double perovskite Cs2NaInF6: theory against experiment

### Volume
| source | value | notes |
|---|---|---|
| measured | 17.65 Å³/atom | diffraction |
| PW91 | 18.43 Å³/atom | calculated |
| LDA | 16.21 Å³/atom | calculated |
| PET-OMat-S (machine-learned potential) | 18.62 Å³/atom | calculated |
| revPBE0 | 18.99 Å³/atom | calculated |
| PBE | 18.64 Å³/atom | calculated |
| SevenNet-l3i5 (machine-learned potential) | 18.62 Å³/atom | calculated |
| CHGNet 0.3.0 (machine-learned potential) | 18.62 Å³/atom | calculated |
| r2SCAN+rVV10 | 17.11 Å³/atom | calculated |
| HSE06 | 18.08 Å³/atom | calculated |
| PET-MAD-S 1.6 (machine-learned potential) | 17.54 Å³/atom | calculated |
| PBE0 | 18.03 Å³/atom | calculated |
| PBEsol | 17.45 Å³/atom | calculated |
| r²SCAN | 17.54 Å³/atom | calculated |
| LDA+U | 16.19 Å³/atom | calculated |

### Lattice constant a
| source | value | notes |
|---|---|---|
| measured | 8.905 Å | K2NaCrF6 type, Guinier powder X-ray diffraction |
| HSE06 | 8.977 Å | calculated |
| PBE | 9.067 Å | calculated |
| PBEsol | 8.871 Å | calculated |

### Density
| source | value | notes |
|---|---|---|
| measured | 4.87 g/cm³ | K2NaCrF6 type, X-ray density |
| PBE0 | 4.77 g/cm³ | calculated |
| HSE06 | 4.76 g/cm³ | calculated |
| r2SCAN0 | 4.96 g/cm³ | calculated |
| PBE | 4.6 g/cm³ | calculated |
| r²SCAN | 4.9 g/cm³ | calculated |
| r2SCAN+rVV10 | 5.02 g/cm³ | calculated |
| PBEsol | 4.925 g/cm³ | calculated |